Simulation summary

Formula & Symmetry & System & Functional & Remark & Theoretical bandgap energy [eV] & expt. \\
\hline
CNb$_{2}$O & #166 & uniaxial strain ∥ [1$\bar{1}$00]: +2%, transverse dimensions constant & GGA-PBEsol & - & 0.00 & - \\
CuAlCl$_{4}$ (cuprous aluminum tetrachloride) & #10 & uniaxially strained by +1.2% along [100] & r²SCAN & - & 2.21 & unstrained CuAlCl4 (P-42c): optical gap 4.39 eV (powder, diffuse reflectance) \\
CrSe$_{2}$ (chromium diselenide) & - & sheet, in-plane uniaxial ε = +4%, ⊥ shortest lattice translation, other dimensions kept constant & r²SCAN & - & 0.00 & - \\
VS$_{2}$ (vanadium disulfide) & - & sheet, biaxially strained in plane by +2% & PBEsol+U & - & 0.19 & - \\
NbO$_{6}$ScSr$_{2}$ & #123 & - & HSE & - & 2.05 & - \\
zinc-blende GaP & F-43m & on the lattice of AlP & HSE06@PBE & - & 2.30 & GaP (F-43m): band gap 2.2 eV (p-type) \\
CuMnO2 & P-1 & +4.5% biaxial strain in the (001) plane, other dimensions held & GGA-PBEsol & - & 0.72 & - \\
Br$_{2}$KTl & #164 & in the KTlI$_{2}$ lattice & GW (G0W0 from PBE) & - & 5.24 & - \\
Li$_{8}$O$_{6}$Zr & #148 & - & HSE06@PBE & - & 7.00 & - \\
C$_{3}$N$_{3}$Nb$_{5}$Ti & #8 & - & GGA-PBEsol & - & 0.00 & - \\
monoclinic nickel diphosphide & - & +1.6% (100) biaxial strain & r²SCAN & doubtful: the k-points may have missed a band edge, or a crossing of bands & 0.51 & unstrained NiP2 (C2/c): band gap 0.73 eV (optical absorption edge at room temperature) \\
ordered Ge$_{0.25}$Si$_{0.75}$ & #8 & uniaxially strained by -1% along [001] & PBE0 & - & 1.59 & - \\
Ga2PAs & P3m1 & - & GW (G0W0 from PBE) & - & 1.56 & Ga2PAs (alloy, F-43m): band gap 2.0 eV (300 K) \\
face-centered cubic iridium & - & at 4.5 GPa & vdW-DF-C09 & - & 0.00 & Ir (fcc, Fm-3m) at ambient pressure: band gap 0 eV (a metal, no gap) \\
wurtzite cadmium sulfide & - & - & GLLB-SC & - & 2.33 & band gap 2.4 eV (bulk) \\
ordered W$_{0.5}$Mo$_{0.5}$O$_{3}$ & #139 & - & GGA-PBEsol & - & 0.23 & - \\